{"compound": "1T-PtS2", "space_group": "P-3m1", "method": "HSE06+D3", "theoretical band gap [eV]": 0.71, "observed": "band gap 0.95 eV"}
{"compound": "N3PZn2", "space_group": "#36", "method": "PBE0", "theoretical band gap [eV]": 4.89, "observed": "band gap 4.2 eV (powder, N K-edge X-ray emission and absorption spectroscopy)"}
{"compound": "Ag3VO4", "space_group": "C2/c", "method": "rev-vdW-DF2", "theoretical band gap [eV]": 0.85}
{"compound": "calcium boride", "space_group": "#221", "method": "HSE06+D3", "theoretical band gap [eV]": 0.33, "observed": "band gap 1.15 eV (cubic hexaboride, single crystal, ARPES combined with RIXS and x-ray absorption)"}
{"compound": "BBi3O9Te", "space_group": "#173", "system": "on the r2SCAN structure", "method": "G0W0 from PBE", "theoretical band gap [eV]": 4.27}
{"compound": "iron thiophosphate", "space_group": "#12", "method": "B3LYP", "remark": "it relaxed far from the starting structure", "theoretical band gap [eV]": 2.87}
{"compound": "vacancy-ordered double perovskite cesium hexabromostannate(IV)", "space_group": "#225", "system": "on the r2SCAN+rVV10 structure", "method": "DD-RSH-CAM with spin-orbit coupling", "theoretical band gap [eV]": 3.70}
{"compound": "celestine (SrSO4)", "space_group": "Pnma", "method": "LAK", "theoretical band gap [eV]": 6.93}
{"compound": "zinc-blende beryllium monosulfide", "space_group": "#216", "method": "optB86b-vdW", "theoretical band gap [eV]": 3.14, "observed": "band gap 5.5 eV"}
{"compound": "antifluorite disodium selenide", "system": "on the r2SCAN+rVV10 structure", "method": "G0W0 from r2SCAN", "theoretical band gap [eV]": 4.23}
{"compound": "Zn2MoO4(SeO3)", "space_group": "P21", "system": "on the r2SCAN structure", "method": "DD-r2SCANH with spin-orbit coupling", "theoretical band gap [eV]": 6.58}
{"compound": "BiO12Pb3V3", "space_group": "#9", "system": "on the r2SCAN structure", "method": "B3LYP", "theoretical band gap [eV]": 4.09}